compound  space group  theory  bulk modulus B [GPa]  experiment
CoTh2N3  Immm  DFT (r2SCAN)  212  -
Rb3NaW2O8  P-3m1  r²SCAN+rVV10  33  -
Mg2Nb2O7  C2/m, monoclinic  DFT (r2SCAN)  110  -
CsAs3O8  C2/c  DFT (r2SCAN)  67  -
Ag2TeBr6  R-3, rhombohedral  r²SCAN+D4  16  -
ScInSe3  R3m, rhombohedral  r²SCAN+rVV10  37  -
hexagonal ZnTe  P63mc, hexagonal  DFT (r2SCAN)  49  ZnTe (zincblende, F-43m): bulk modulus 52.8 GPa (low-temperature limit)
Sc2CoSn6  Cmmm, orthorhombic  r²SCAN+rVV10  78  -
NdMoBO6  P21/c, monoclinic  DFT (r2SCAN)  85  -
Fe4O5  Cmcm  DFT (r2SCAN)  204  bulk modulus 190 GPa (single-crystal and powder X-ray diffraction in neon)
Be7Al8ReSi8N24  P1, triclinic  DFT (r2SCAN)  218  -
CuMg2GaSe4  Pmn21, orthorhombic  r²SCAN+rVV10  59  -
NaCaAlF6  P-31c, trigonal  DFT (r2SCAN)  71  -
Cu2ZnSnTeSe3  P1, triclinic  r²SCAN+rVV10  64  -
B20 PtGa  -  DFT (r2SCAN)  192  -
CaLaNi2  Amm2, orthorhombic  DFT (r2SCAN)  45  -
Ca3MoO6  R3, rhombohedral  r²SCAN+rVV10  120  -
Ba4Sb2O  I4mm  r²SCAN+rVV10  37  -
Ca2Bi10O17  P1, triclinic  r²SCAN+rVV10  41  -
Tl2Te3  C2/c, monoclinic  r²SCAN+rVV10  26  -
MgCoOS  P63mc, hexagonal  r²SCAN+rVV10  87  -
Sr2FeAlO6  P4/mmm, tetragonal  DFT (r2SCAN)  170  -
Sm3TaO7  C2221, orthorhombic  DFT (r2SCAN)  145  -
HfZrP  Pnnm, orthorhombic  DFT (r2SCAN)  148  -
Ba6RhAu3  P21/c, monoclinic  DFT (r2SCAN)  23  -
KAgSe  P4/nmm  r²SCAN+rVV10  34  -
Tl3SbO4  P63  r²SCAN+rVV10  9  -
CaCuIn5  P4/mmm, tetragonal  DFT (r2SCAN)  52  -
Ac4AsTe3  Cmmm, orthorhombic  DFT (r2SCAN)  55  -
MgBeTe2  I-42d, tetragonal  DFT (r2SCAN)  47  -
FeZrCl6  P-31c, trigonal  r²SCAN+rVV10  17  -
Ti4Co4Ge7  I4/mmm, tetragonal  DFT (PBEsol)  175  -